Computed values

Calculations on zinc silicate-II with optB86b-vdW yield a calculated largest energy gap near the Fermi level of 2.828 eV and a calculated energy gap between occupied and unoccupied states of 2.828 eV. Experiment gives Zn2SiO4 (willemite, R-3) a band gap of 5.4 eV. Calculations on the Se_O defect (3-fold site) in M-fergusonite lutetium niobate (on 1 of 16 sublattice sites) with AM05 yield a calculated largest energy gap near the Fermi level of 2.208 eV and a calculated energy gap between occupied and unoccupied states of 2.208 eV. Calculations on ordered In0.5Ga0.5Se (Pmm2) with DFT (LDA) yield a calculated largest energy gap near the Fermi level of 0.348 eV and a calculated energy gap between occupied and unoccupied states of 0.348 eV. Calculations on the Zn_Li defect in layered lithium niobite (on 1 of 8 sublattice sites) with r2SCAN+rVV10 yield a calculated largest energy gap near the Fermi level of 1.629 eV and a calculated energy gap between occupied and unoccupied states of 0.000 eV. With DSH, we obtain for ordered Sr0.75Ca0.25O (Cmmm) a calculated largest energy gap near the Fermi level of 6.472 eV and a calculated energy gap between occupied and unoccupied states of 6.472 eV. Calculations on the Ag_Cu defect in CuC4NH3I (P-1) (on 1 of 4 sublattice sites) with HSE06+D3(BJ) yield a calculated largest energy gap near the Fermi level of 2.058 eV and a calculated energy gap between occupied and unoccupied states of 2.058 eV. Experiment gives undoped CuC4NH3I (P-1) an optical gap of 2.28 eV (powder, diffuse reflectance). With DFT-HSE06, we obtain for orthorhombic MgGeN2 (Pna21) a calculated largest energy gap near the Fermi level of 4.176 eV and a calculated energy gap between occupied and unoccupied states of 4.176 eV. As measured, MgGeN2 (Pna21) has a band gap of 4.28 eV (film, optical transmittance). With DFT-r2SCAN, we obtain for the Sr_Ca defect in CaO (quicklime) (on 1 of 27 sublattice sites) a calculated largest energy gap near the Fermi level of 4.175 eV and a calculated energy gap between occupied and unoccupied states of 4.175 eV. When undoped CaO (Fm-3m) is measured, the band gap is 6.9 eV (direct, from optical data). Calculations on a neutral Se vacancy in a sheet of InSbSeTe2 (35-atom cell) with EV93 yield a calculated largest energy gap near the Fermi level of 0.726 eV and a calculated energy gap between occupied and unoccupied states of 0.726 eV. Calculations on the Cr_Cd defect in wurtzite-stannite Cu2CdSiS4 (on 1 of 4 sublattice sites) with DFT-HSE06 yield a calculated largest energy gap near the Fermi level of 1.584 eV, a calculated energy gap between occupied and unoccupied states of 1.584 eV, a net μ_spin per cell of 4 Bohr magnetons and a highest spin moment of any atom of 3.560 Bohr magnetons. As measured, undoped Cu2CdSiS4 (orthorhombic, Pmn21) has a band gap of 2.45 eV. With evGW0@PBEsol, we obtain for Na2Li2HfO4 (C2/m) a calculated largest energy gap near the Fermi level of 5.359 eV and a calculated energy gap between occupied and unoccupied states of 5.359 eV. With PBE0, we obtain for K2P3 (Fmmm) a calculated largest energy gap near the Fermi level of 2.005 eV and a calculated energy gap between occupied and unoccupied states of 2.005 eV. With DFT-HSE06, we obtain for the Sr_In defect in CuInTe2 (copper indium telluride) (I-42d) (on 1 of 8 sublattice sites) a calculated largest energy gap near the Fermi level of 0.941 eV and a calculated energy gap between occupied and unoccupied states of 0.000 eV. Experimentally, undoped CuInTe2 (chalcopyrite, I-42d) has a band gap of 0.95 eV (298 K). With PBE0, we obtain for the Si_P defect in cristobalite-type PNO (I212121) (on 1 of 12 sublattice sites) (remark: doubtful: the cell isn't fully relaxed) a calculated largest energy gap near the Fermi level of 5.519 eV, a calculated energy gap between occupied and unoccupied states of 2.163 eV, a net μ_spin per cell of 1 Bohr magnetons and a highest spin moment of any atom of 0.360 Bohr magnetons. Calculations on the Ba_Cs defect in elpasolite Cs2NaCeCl6 (on 1 of 8 sublattice sites) with DFT-HSE06 (remark: doubtful) yield a calculated largest energy gap near the Fermi level of 4.169 eV. Measurements on Cs2NaCeCl6 (Fm-3m) find an optical gap of 3.52 eV (nanostructure, UV-vis absorption). Calculations on the Cr_V defect in CaV2O4 (I41/amd) (on 1 of 8 sublattice sites) with DFT-HSE06 yield a calculated largest energy gap near the Fermi level of 2.553 eV, a calculated energy gap between occupied and unoccupied states of 2.553 eV, a net μ_spin per cell of 1 Bohr magnetons and a highest spin moment of any atom of 2.850 Bohr magnetons. When undoped CaV2O4 (calcium ferrite type, Pnma) is measured, the optical gap is 0.07 eV (polycrystal, onset of interband conductivity, optical conductivity). With DFT-HSE06, we obtain for spinel CdIn2O4 (Fd-3m) a calculated largest energy gap near the Fermi level of 2.543 eV and a calculated energy gap between occupied and unoccupied states of 2.543 eV. With MGGAC, we obtain for ilmenite-type zinc metasilicate a calculated largest energy gap near the Fermi level of 5.048 eV and a calculated energy gap between occupied and unoccupied states of 5.048 eV. Calculations on Ni substituting for Sn in chalcopyrite ZnSnP2 (I-42d) (1 in 10) with SCAN0 yield a calculated largest energy gap near the Fermi level of 0.614 eV, a net μ_spin per cell of 2 Bohr magnetons and a highest spin moment of any atom of 1.234 Bohr magnetons. Measurements on ZnSnP2 (chalcopyrite, I-42d) find a band gap of 1.45 eV (300 K, direct, undoped). Calculations on the Ga_Zn defect (site 2 of 2) in BeHgZn2Te4 (I-4) (on 1 of 10 sublattice sites) with TASK yield a calculated largest energy gap near the Fermi level of 1.660 eV and a calculated energy gap between occupied and unoccupied states of 0.000 eV. Calculations on pseudobrookite magnesium dititanate with HISS yield a calculated largest energy gap near the Fermi level of 5.400 eV and a calculated energy gap between occupied and unoccupied states of 5.400 eV. In experiments on MgTi2O5 (Cmcm), the band gap is 3.6 eV (298 K). With DFT-PBEsol, we obtain for the neutral Co_Mn defect in a sheet of Mn2CoO6 (27-site supercell) (remark: not the ground state; doubtful) a calculated largest energy gap near the Fermi level of 0.318 eV and a calculated energy gap between occupied and unoccupied states of 0.000 eV. Calculations on a sheet of PtTeSe4 with WC yield a calculated largest energy gap near the Fermi level of 0.586 eV and a calculated energy gap between occupied and unoccupied states of 0.586 eV. Calculations on monoclinic zirconium dioxide with DFT-HSE06 yield a calculated largest energy gap near the Fermi level of 5.208 eV and a calculated energy gap between occupied and unoccupied states of 5.208 eV. When it is measured, the band gap is 5.5 eV. With DFT-HSE06, we obtain for the neutral Vac_Mg defect in Mg2Cd4S3Se3 (P2/m) (24-site supercell) a calculated largest energy gap near the Fermi level of 0.722 eV and a calculated energy gap between occupied and unoccupied states of 0.000 eV. With TASK, we obtain for the neutral Cd_Te defect (next to 1 Cd and 3 Mg) in Mg2Cd3Se3Te2 (Cm) (30-site supercell) (remark: doubtful) a calculated largest energy gap near the Fermi level of 0.763 eV. Calculations on the Br_S defect (next to 2 Ac and 1 Y) in Cs2AcYS4 (P2/m) (on 1 of 16 sublattice sites) with DFT-r2SCAN yield a calculated largest energy gap near the Fermi level of 2.743 eV and a calculated energy gap between occupied and unoccupied states of 0.000 eV. Calculations on the Zn_Li defect in Na2Li2RuO4 (C2/m) (on 1 of 6 sublattice sites) with r2SCANh (remark: not the ground state; doubtful) yield a calculated largest energy gap near the Fermi level of 0.636 eV. With r2SCAN0+SOC, we obtain for Zn6S2Se3Te (P-4m2) a calculated largest energy gap near the Fermi level of 2.778 eV and a calculated energy gap between occupied and unoccupied states of 2.778 eV. With DFT-HSE06, we obtain for RbGeBr2I (P21/m) a calculated largest energy gap near the Fermi level of 3.247 eV and a calculated energy gap between occupied and unoccupied states of 3.247 eV. With RS-DDH, we obtain for V substituting for Hf in La2Hf3O9 (I23) (1 in 6) (remark: doubtful) a calculated largest energy gap near the Fermi level of 3.602 eV. With r2SCAN+rVV10, we obtain for HfSnPtSe6 (Cm) a calculated largest energy gap near the Fermi level of 0.982 eV and a calculated energy gap between occupied and unoccupied states of 0.982 eV.